Calculated properties

- Ba2NbO6Sc in No. 123: PET-OMat-S (machine-learned potential) mean atomic volume 14.5 Å³/atom
- HgN2Sn in No. 160, -2.4% uniaxial strain parallel to [11-20]: revPBE mean atomic volume 17.5 Å³/atom
- Ge3In4O14Si in No. 166, -1% uniaxial strain parallel to [1-100]: DFT (PBE) mean atomic volume 10.6 Å³/atom
- CHf8Mo4N3 in No. 164: DFT (r2SCAN) mean atomic volume 15.6 Å³/atom
- MoSSe in No. 187, P-6m2 site ordering, fraction of unlike pairs = 30%: GFN1-xTB (tight binding) (remark: doubtful: it relaxed to a cell whose proportions differ from the given one's by over 8%) mean atomic volume 19.0 Å³/atom
- Ga2GeO7Si in No. 8: DFT (PBEsol) mean atomic volume 10.8 Å³/atom
- GeO8Si2Sn in No. 5, under biaxial strain of -1.2% in the (100) plane: DFT (PBE) mean atomic volume 15.9 Å³/atom
- AlN4Sc3 in No. 139, under biaxial strain of +1% in the (001) plane: PET-MAD-S 1.6 (machine-learned potential) mean atomic volume 10.8 Å³/atom
- nevskite (bismuth monoselenide), under biaxial strain of -1% in the (0001) plane: PBE+D3(BJ) mean atomic volume 28.9 Å³/atom [measured: unstrained BiSe (Fm-3m): volume 26.87 Å³/atom (diffraction)]
- AlAsGaP in No. 5: PET-OMat-S (machine-learned potential) mean atomic volume 22.2 Å³/atom
- CdSeSnTe in No. 156: PET-MAD-S 1.6 (machine-learned potential) mean atomic volume 34.2 Å³/atom
- Ge2Ni5Ru3Si2 in No. 156: DFT (r2SCAN) mean atomic volume 12.0 Å³/atom